| formula | space group | system | experimental value | theory | remark | result |
|---|---|---|---|---|---|---|
| rhombohedral NiFeF6 | R-3 | at 2 gigapascals | - | r2SCAN | - | volume 11 Å^3/atom |
| triclinic C6H4F4Br2N2 | P-1 | - | - | HSE06+D3 | - | calculated Eg^dir 4.836 eV |
| 21H-SiC | - | +1% biaxial strain parallel to (0001) | unstrained SiC (R3m): volume 10.36 Å³/atom (diffraction) | Vashishta (force field) | - | volume 10 Å^3/atom |
| trigonal Mn2CaSb2 | P-3m1 | - | - | HSE06 | not the ground state | total magnetic moment per atom 1.9 μB per atom |
| hexagonal Bi2GaLa | P6/mmm | - | - | PBEsol | - | formation enthalpy -0.6 eV atom⁻¹ |
| ScNi3Ga2 | P63/mmc | -3% uniaxial strain along [0001] | - | HISS+SOC | - | calculated band gap 0.0 eV |
| Cu5Co7 | P3m1 | - | - | MN15-L | - | total magnetic moment per atom 1.1 μB per atom |
| Sn7Ge4Pb | P3m1 | - | - | OFR2 | doubtful: it includes the strain energy of another functional's geometry | formation enthalpy 0.1 eV atom⁻¹ |
| HfZr3SnO10 | R3m | - | - | SevenNet-0 (machine-learned potential) | without LO-TO splitting | top zone-centre optical mode 571 cm^-1 |
| rhombohedral Mn4MgS3Se2 | R3m | - | - | HSE06 | not the ground state | calculated band gap 1.7 eV |
| orthorhombic CSe2 | Pnma | - | - | r²SCAN+D3(BJ) | - | reciprocal of the direction-averaged inverse hole effective mass 1.146 m_0 |
| monoclinic Ag3TeSe4 | C2/m | ordered C2/m structure with 42% unlike-atom pairs | - | PET-OMAD-S (machine-learned potential) | - | volume 21 Å^3/atom |
| tetragonal AlInSe2 | I-42d | - | - | PBEsol | without LO-TO splitting | top zone-centre optical mode 366 cm^-1 |
| orthorhombic Al8Sb7As | Fmm2 | - | - | HSE06 | - | calculated Eg^dir 1.710 eV; reciprocal of the direction-averaged inverse hole effective mass 0.202 m_0 |
| LaYO3 | R-3 | -0.75% biaxial strain in the (11-20) plane | - | HSE06 | - | effective mass of electrons 0.56 m_0 |
| VMoB | Cmcm | - | - | PBEsol | - | volume 11 Å^3/atom |